DFT results

| formula | symmetry | case | theory | remark | result | expt. |
|---|---|---|---|---|---|---|
| In2PN | P-4m2 | - | DFT (r2SCAN) | doubtful: it includes the strain energy of another functional's geometry | energy relative to the composition-weighted average of InP and InN in their F4̄3m forms 158.5 meV atom⁻¹ | - |
| hexagonal molybdenum(IV) telluride | - | neutral H in an interstitial position (Hᵢ), Te-rich case, periodic cell with 24 atoms | SevenNet-0 (machine-learned potential) | doubtful: it includes the strain energy of another functional's geometry | formation enthalpy 0.47 eV | - |
| IrPd2NiGe2 | P-4m2 | (001) surface, 12.7 Å film | optB88-vdW | doubtful: it includes the strain energy of another functional's geometry | surface energy per unit area 1.36 J/m2 | - |
| Ru2Cu3Al5 | C2/m | - | BLYP | doubtful: it includes the strain energy of another functional's geometry | formation energy -0.39 eV per atom | - |
| CaCdMgO₃ | C2/m | - | DFT (r2SCAN) | - | static ε_r 10.0 | - |
| ordered SnS₀.₅Se₁.₅ | Pm | - | PBE+D3(BJ) | - | a-axis length 5.954 Å; unit-cell edge length b 3.794 Å; unit cell dimension c 6.561 Å; calculated density 5.674 g/cc; nearest-neighbor distance averaged over all atoms 2.663 Å; angle β between the conventional lattice vectors a and c 90.02 ° | - |
| rock-salt CsCl | Fm-3m | (001) surface, 3.4 Å film | DFT (PBEsol) | - | ionization potential 5.68 eV | CsCl (Pm-3m): ionisation energy 7.71 eV (photoelectric threshold) |
| Li2CuO2 | Immm | neutral Cu vacancy, 25-atom cell | DFT (PBE) | doubtful | DOS within ~0.4 eV of E_F 0.278 states/eV per atom | - |
| ZrN | P63/mmc | (10-10) surface, 11.0 Å film | MACE-MPA-0 (machine-learned potential) | - | surface energy per unit area 1.69 J/m2 | - |
| GaIn₂Te₄ | P3m1 | 2D slab, 2 layers thick | PBE+D3(BJ) | doubtful | work function 4.02 eV | - |
| SnSiO4 | P2 | - | rigid-ion Morse (force field) | - | bulk modulus K 8 GPa | - |
| VNbTiWO₈ | Pm | - | DFT (PBE) | doubtful: it includes the strain energy of another functional's geometry | formation energy -2.44 eV per atom | - |
| Ga₆P₃As₂Sb | P3m1 | substitutional C impurity at the As site (CAs) (site 1 of 2), 1 out of 6 | PBE+D3 | doubtful | net μ_spin per cell 0.242 μ_B; max. atomic spin moment m_s 0.036 μ_B | - |
| AlGa₂N₃ | R3 | substitutional Ge impurity at the Ga site (GeGa) (site 2 of 2), 1 out of 16 | DFT (r2SCAN) | - | substitutional energy 3.07 eV | - |
| ZrHfSc₃YO₁₀ | Cm | - | DFT (PBE) | - | formation energy -3.54 eV per atom | - |
| MoSe2 | - | neutral Mo-on-Se antisite in a sheet, under -1% of biaxial strain in its plane, 36-atom cell | DFT (PBEsol) | doubtful | electron affinity (EA) 4.51 eV | - |
| ordered Si₀.₅Ge₀.₅ | C2/c | - | DFT (PBE) | - | a-axis length 7.946 Å; unit-cell edge length b 7.933 Å; unit cell dimension c 6.860 Å | - |
| brucite-type CdH₂O₂ | - | 2D slab, 3 layers thick | DFT (r2SCAN) | - | electron affinity (EA) 2.03 eV | - |
| Nb₅C₂N₃ | Cm | neutral C interstitial (Cᵢ), 30-atom simulation cell | DFT (r2SCAN) | - | DOS within ~0.4 eV of E_F 0.261 states/eV per atom | - |
| calcium magnesium silicide (CaMgSi) | F4̄3m | - | DFT (PBE) | - | Voigt–Reuss–Hill shear modulus 29.60 GPa; E_VRH 72.46 GPa; energy relative to the composition-weighted average of Mg₂Si and Ca₂Si in their Fm3̄m forms -48.16 meV atom⁻¹; Hill-averaged Poisson ratio 0.224; longitudinal wave speed c_L in a polycrystal 6.448 km/s; transverse elastic wave velocity in the polycrystal 3.845 km/s | - |
| Ge3SiO8 | P2/m | - | DFT (r2SCAN) | - | a-axis length 4.353 Å; unit-cell edge length b 2.827 Å; unit cell dimension c 8.728 Å; angle β between the conventional lattice vectors a and c 90.36 ° | - |
| rocksalt magnesium monosulfide (001) surface | - | film thickness 10.4 Å | MS2 | doubtful: it includes the strain energy of another functional's geometry | surface energy per unit area 0.47 J/m2 | - |
| ZnBeO₂ | I4̄2d | - | HSE06@PBE | - | calculated E_g (direct) 4.438 eV | - |
| GaIn₂As₂Sb (010) surface | Imm2 | film thickness 19.3 Å | HSE06+D3(BJ) | - | calculated E_g (direct) 0.957 eV | - |
| CdBa₂As₂ (100) surface | Cmc2₁ | film thickness 9.1 Å | PBE+D3 | - | calculated band gap 0.55 eV | - |
| NbW4 | I4/mmm | (110) surface, 6.7 Å film | DFT (r2SCAN) | - | DOS within ~0.2 eV of E_F 0.916 states/eV per atom | - |
| ScGaZnO4 | R3m | (11-20) surface, 6.5 Å film | HSE03 | - | ionization potential 7.04 eV | - |
| NbRh | P4/mmm | (110) surface, 6.0 Å film | PET-OMat-S (machine-learned potential) | - | surface energy per unit area 2.27 J/m2 | - |
| zinc monoselenide (ZnSe) | - | (110) face, film thickness 8.1 Å | DFT (PBE) | - | electron affinity (EA) 3.89 eV | electron affinity 4.12 eV ((110) face, photoemission ionisation energy minus band gap) |
| orthorhombic molybdenum hemicarbide (010) surface | - | film thickness 12.1 Å | DFT (PBE) | - | nearest-neighbor distance averaged over all atoms 2.083 Å; geometric slab thickness excluding atomic radii 10.71 Å; shortest interatomic distance 2.024 Å | - |
| 1T-chromium ditelluride | - | - | r2SCAN+rVV10 | - | DOS within ~0.2 eV of E_F 0.435 states/eV per atom; mean Fermi speed 6.158 10⁵ m/s; degree of spin polarisation around E_F 29.57 %; max. atomic spin moment m_s 2.959 μ_B | - |
| In₂Zn₂Se₃S | P4/mmm | - | DFT (r2SCAN) | - | atomic volume 21.2 Å³ per atom | - |